First-principles data

The (100) surface plane of LiGaSSe in Pmn2_1, #31 (3.9 Å thick film) was studied in GGA-PBEsol, where its electron affinity (EA) equals 3.64 eV.
Within r²SCAN, SnGe5 in P3m1 is found to have a density of states within about 0.4 eV of the Fermi energy of 0.058 states/eV per atom.
The neutral Li vacancy (V_Li) in KLiAgI3 in Pmm2, #25 (relative to the pure elements, supercell of 24 atoms) was studied in GGA-PBEsol, where its ΔEf equals 2.88 eV.
The (010) surface plane of MoSi2C3 in Imm2, #44 (9.6 Å thick film) was studied in GGA-PBE, where its density of states within about 0.2 eV of the Fermi energy equals 0.350 states/eV per atom.
A Mg-for-Cu substitution (Mg_Cu) in copper gallium disulfide in Cm, #8 (biaxial ε∥ = -1% on (10-10), 25% Mg) was studied in GGA-PBE, where its density of states within about 0.4 eV of the Fermi energy equals 0.194 states/eV per atom.
Within DFT-LDA, Hf2VS4Se2 in Cm, #8 is found to have a density of states within about 0.2 eV of the Fermi energy of 0.491 states/eV per atom, a degree of spin polarisation around EF of 79.85 % and a largest atomic spin magnetic moment of 1.125 Bohr magnetons.
Within DFT-LDA, the (11-20) surface plane of ScGaN2 in P3m1, #156 (10.1 Å thick film) (remark: doubtful: it includes the strain energy of another functional's geometry) is found to have a specific surface energy of 1.57 J m⁻².
Within GGA-PBEsol, the neutral Ga vacancy (V_Ga) (site 3 of 3) in ScGa3O6 in R3, #146 (relative to the pure elements, supercell of 40 atoms) (remark: doubtful: it includes the strain energy of another functional's geometry) is found to have a ΔEf of 9.50 eV.
The (110) surface plane of NbNO in I4_1md, #109 (7.0 Å thick film) was studied in GGA-PBE, where its VBM depth below vacuum equals 6.30 eV.
Zr substituting for W (site 1 of 4) in W2MoN3 in P3m1 (25% Zr) was studied in GGA-PBE, where its density of states within about 0.4 eV of the Fermi energy equals 0.665 states/eV per atom.
Within GGA-PBEsol, Al2Fe2Co in C2/m, #12 (remark: doubtful: it includes the strain energy of another functional's geometry) is found to have an enthalpy of mixing ΔH_mix from the I4/m end members Fe4Co and Al4Co of -133.5 meV per atom.
Within GGA-PBEsol, a 2D sheet of SnGeBi2Sb2Se8 is found to have a mean NN distance of 2.776 Å, a distance between the outermost atomic planes of 10.55 Å, a cell parameter a of 4.036 Å, a cell parameter along the b axis of 7.003 Å, a mean bond length at the Bi site for 6-fold coordination of 2.936 Å and a mean bond length at the Sb site for 6-fold coordination of 2.892 Å.
The (001) surface plane of diamond cubic silicon (20.4-Å-thick slab passivated with hydrogen) was studied in HSE06@PBE, where its VBM depth below vacuum equals 5.13 eV.
Within HSE, a film, in (100) orientation, of ZrTiSi2 (≈8-Å-thick layer with the outermost Ti substituted by Ta, indices in the ordered crystal's lattice basis) is found to have a calculated band-gap energy of 0.00 eV.
Measurements on MoO3 (Pnma) find a volume of 12.68 Å³/atom (diffraction). molybdic oxide in P4/nmm, #129 was studied in PET-OMAD-S (machine-learned potential), where its volume equals 14.1 Å3/atom.
The (111) surface plane of VPt3 in Pm-3m, #221 (6.8 Å thick film) was studied in GGA-PBE, where its density of states within about 0.2 eV of the Fermi energy equals 1.294 states/eV per atom, its degree of spin polarisation around EF equals 49.55 % and its largest atomic spin magnetic moment equals 1.242 Bohr magnetons.